Calculated properties

crystal & symmetry & system & functional & remark & result & observed \\
\hline
Fe2 O6 Sn1 Sr1 & P4/mmm, No. 123 & - & PBE & - & average volume per atom 11.4 Å³ per atom & - \\
Eu1 Nb3 Sn5 W3 & R3̄m, No. 166 & - & PBE+U & - & unit cell dimension a 5.815 Å; cell parameter along the c axis 51.17 Å & - \\
Cu1 Mn2 S4 Sc1 & P4/mmm, No. 123 & - & PET-OMat-S (machine-learned potential) & - & formation energy per atom -0.55 eV atom⁻¹ & - \\
Sc2 Se2 Te1 & I4̄m2, No. 119 & - & PBE & doubtful: the gap is so narrow that the bands may be crossed or inverted & calculated direct gap Eg,dir 0.258 eV & - \\
cubic CsHgCl₃ & - & uniaxial strain ε = -0.75% along [110] & PBE & without LO-TO splitting & maximum zone-center phonon frequency (no LO-TO splitting) 194 1/cm & - \\
NaSb & F-43m & - & PBE+D3 & - & formation energy per atom 0.64 eV atom⁻¹ & NaSb (monoclinic, P21/c): formation enthalpy = -15.8 kcal/mol (298 K) \\
Pb2ZrTiO6 & Pmm2 & - & PBE & - & average volume per atom 14.0 Å³ per atom & - \\
Bi1 C2 Ta1 & P6₃mc, No. 186 & - & PBE & - & hole effective mass mh* harmonically averaged over directions 0.472 m_e & - \\
Co1 Ir1 Ni1 Si6 & I4mm, No. 107 & under an applied pressure of 6 GPa & revTPSS & - & calculated band gap 0.00 eV & - \\
WMoO6 & P4/mmm & at 6 GPa & LDA & - & average volume per atom 13.1 Å³ per atom & - \\
Cl1 Dy1 O1 & Cmme, No. 67 & - & PBE & - & ρ_calc 6.828 g/cm3; average nearest-neighbor distance 2.544 Å; unit cell dimension a 5.552 Å; b 5.559 Å; cell parameter along the c axis 6.743 Å; mean distance between the dysprosium site and the 4 closest atoms 2.269 Å & - \\
C1 Ge1 Pb1 Sn1 & P4̄m2, No. 115 & - & r2SCAN & doubtful: it includes the strain energy of another functional's geometry & formation energy per atom 0.77 eV atom⁻¹ & - \\
body-centered cubic Nb & - & - & PBEsol & - & elastic stiffness coefficient c44 17.33 GPa; ν (Hill average) 0.426; polycrystalline P-wave velocity 5.085 km/s; transverse sound velocity vt of the polycrystalline aggregate 1.820 km/s; θD from the mean sound velocity 236.2 K & C44 = 29 GPa (bcc), Poisson's ratio = 0.38 (bcc, 293 K), longitudinal speed of sound = 4.92 km/s (polycrystal, 293 K), transverse speed of sound = 2092 m/s, or 2.092 km/s (293 K), Debye temperature = 277 K (calorimetric, low-temperature specific heat) \\
SnSSe & - & sheet & PBEsol & doubtful & conduction band minimum below the vacuum level 5.39 eV & - \\
MoWSe4 & P-6m2 & - & LDA & - & calculated direct gap Eg,dir 1.360 eV & MoWSe4 (alloy, P63/mmc): smallest direct gap = 1.56 eV (optical absorption at room temperature) \\
Mo2 N3 Ta1 & C2/m, No. 12 & under an applied pressure of 7.5 GPa & PBE & - & unit cell dimension a 5.439 Å; b 9.221 Å; cell parameter along the c axis 5.192 Å; ρ_calc 11.21 g/cm3; average nearest-neighbor distance 2.125 Å; mean distance between the molybdenum site and the 6 closest atoms 2.198 Å & - \\